Calculated properties

Within rev-vdW-DF2, Bi₂Sb₂C₃H₆Te₅Cl₂ (space group P1, #1) is found to have an E_form of -0.3 eV atom⁻¹. boron monophosphide (space group P6₃mc, #186) was studied in DD-RSH-CAM, where its calculated difference between the lowest direct and fundamental band gaps (E_dir − E_g) in DD-RSH-CAM equals 1.97 eV. Within r²SCAN+rVV10, Zn2BeO3 (space group Imm2) is found to have a volume of 10 Å3/atom. Within G0W0 from r²SCAN, with spin-orbit coupling where it matters, averaged at 300 K, over all directions, Ra2TiSnO6 (space group Fm-3m) is found to have a G₀W₀ mean hole effective mass m_h* of 1.16 m₀. Within r2SCAN, a Zn₂AuGaSe₄(101) slab (space group I4̄2m, #121) is found to have a surface energy σ of 0.3 J/m2. BaTeF6 (space group Cm) was studied in r2SCAN, where its bulk elastic modulus equals 43 GPa. RbKSi6As6 (space group Pmc21) was studied in DD-r²SCANH with spin-orbit coupling, where its calculated band gap equals 2.2 eV. The (311) surface of zinc-blende CuCl (space group F-43m) was studied in r²SCAN+rVV10 (remark: perhaps lowered by a distortion), where its surface energy σ equals 0.3 J/m2. Cu3Ge2Si3P6 (space group I-43m) was studied in r2SCAN, where its ρ equals 4.22 g/cm³, its energy above the convex hull of competing phases equals 74 meV/atom and its cohesive energy E_c equals 3.98 eV atom⁻¹. LiMn₂Te₃ (space group Imm2, #44) was studied in r2SCAN, where its G-modulus equals 5 GPa and its Young's modulus of elasticity equals 14 GPa. Within r²SCAN+rVV10, K₃Ba₂Bi₅O₁₅ (space group R3̄m, #166) is found to have a magnetic moment of 0.0 μ_B/atom. Bi₂Ge₂O₇ (space group P2₁/c, #14) was studied in HSE06, where its calculated band gap equals 4.8 eV. ordered AgInTe₀.₅S₁.₅ (space group C2, #5) was studied in HSE06, where its calculated lowest direct bandgap equals 1.32 eV. lanthanum oxytelluride (space group I4/mmm, #139) was studied in an optimally tuned hybrid with spin-orbit coupling, where its calculated band gap equals 3.1 eV. Within r²SCAN+rVV10, K₂SnSb₂ (space group Ibam, #72) is found to have a volume of 39 Å3/atom. Experiment gives SeO2 (P42/mbc) a volume of 14.75 Å³/atom (286 K, diffraction). β-selenium(IV) oxide was studied in HSE06+D3, where its volume equals 14 Å3/atom. a Hf₄CN₃(101̄2) slab (space group P6₃mc, #186) was studied in r2SCAN, where its surface energy σ equals 2.3 J/m2. Within r2SCAN, ZnB₄Se₃ (space group P4̄3m, #215) is found to have a magnetic moment of 0.0 μ_B/atom. PtGe2O6 (space group P42/mnm) was studied in r2SCAN, where its ρ equals 8.15 g/cm³, its energy above the convex hull of competing phases equals 2 meV/atom and its cohesive energy E_c equals 4.77 eV atom⁻¹. CdAl4As4S (space group R3m) was studied in DD-r²SCANH with spin-orbit coupling, where its calculated band gap equals 2.5 eV. ordered Ge₀.₅Si₀.₅N (space group Pna2₁, #33) was studied in DD-r²SCANH with spin-orbit coupling, where its smallest vertical gap relative to the band gap E_g, both from DD-r2SCANH equals 0.30 eV. Within anisotropic Eliashberg theory in PBEsol, Ti₂MoC₂N (space group P6₃/mmc, #194) is found to have a superconducting transition temperature from anisotropic Eliashberg theory of 15.2 K. In experiments on ZnTe (F-43m), the shear modulus is 23.5 GPa and the Young's modulus is 61.1 GPa. Within r2SCAN, zinc telluride is found to have a G-modulus of 25 GPa and a Young's modulus of elasticity of 65 GPa. As measured, Ag (Fm-3m) has a cohesive energy of 68 kcal/mol (at 0 K). As measured, Ag (cubic, Fm-3m) has a density of 10.49 g/cm³. Ag (space group Pnnm) was studied in r2SCAN, where its ρ equals 10.27 g/cm³, its energy above the convex hull of competing phases equals 24 meV/atom, its cohesive energy E_c equals 2.85 eV atom⁻¹ and its N(E_F) equals 0.27 per eV per atom. ordered Ga₀.₂₅Al₀.₇₅As (space group P4̄3m, #215) was studied in r2SCAN, where its G-modulus equals 45 GPa and its Young's modulus of elasticity equals 113 GPa. Ca₄In₂Te₅ (space group R3̄m, #166) was studied in r2SCAN, where its volume equals 32 Å3/atom. Within r²SCAN+U, BaWO4 (space group P21/c) is found to have a volume of 15 Å3/atom. PbSnGe₂Te₄ (space group Cm, #8) was studied in HSE06, where its E_form equals -0.2 eV atom⁻¹. Within r²SCAN+rVV10, TlBiTe2 (space group Fd-3m) is found to have a volume of 34 Å3/atom. Ti₅ON₄ (space group R3̄m, #166) was studied in r2SCAN, where its G-modulus equals 168 GPa and its Young's modulus of elasticity equals 420 GPa. Bi₄Fe₃CrO₁₂ (space group P1, #1) was studied in r2SCAN, where its largest atomic magnetic moment equals 3.78 μB, its volume magnetization μ_0M equals 0.09 T and its energetic preference for ferromagnetism over the lowest-lying alternative ordering equals -164 meV per magnetic atom. Within r2SCAN, MgPtO₃ (space group P2₁/c, #14) is found to have a r2SCAN-BTE κ_l ∥ a at 300 K of 19.84 W/m·K, a component of the lattice thermal conductivity tensor along b at 300 K (DFT-r2SCAN, BTE) of 15.18 W/m·K, a c-axis lattice thermal conductivity at 300 K from the Boltzmann transport equation with r2SCAN of 13.11 W/m·K, a phonon MFP at 50% of cumulative κ_L at 300 K from the Boltzmann transport equation with r2SCAN of 83.7 nm, a directionally averaged lattice thermal conductivity κ_l at 300 K for a monoisotopic composition (Peierls–Boltzmann equation, r2SCAN) of 16.18 W/m·K and a 4-phonon to total scattering rate ratio for heat-carrying modes (phonon BTE, r2SCAN, 300 K) of 3.4 %.